DFT results

Within PET-OMat-S (machine-learned potential), the Al-Ru-Cu compound Al<sub>2</sub>RuCu in #225 is found to have a volume per atom of 13.4 A^3/atom.
Within DFT (PBEsol), BN in R3m is found to have a volume per atom of 5.9 A^3/atom. Measurements on BN (F-43m) find a volume of 5.91 Å³/atom (diffraction).
Within DFT-LDA, TaNiGe in P63mc is found to have a volume per atom of 13.9 A^3/atom.
GaAl<sub>3</sub>N<sub>3</sub>P in #38 (pressurized to 1.5 GPa) was studied in DFT (PBEsol), where its volume per atom equals 12.6 A^3/atom.